Simulation summary

B20 osmium monosilicide
functional: PET-MAD-S 1.6 (machine-learned potential)
cell volume per atom: 13.4 Å3/atom
experiment: volume 13.22 Å³/atom (diffraction)

SrSnNbTiO6 (F-43m), at 5 GPa
functional: PBE
cell volume per atom: 12.5 Å3/atom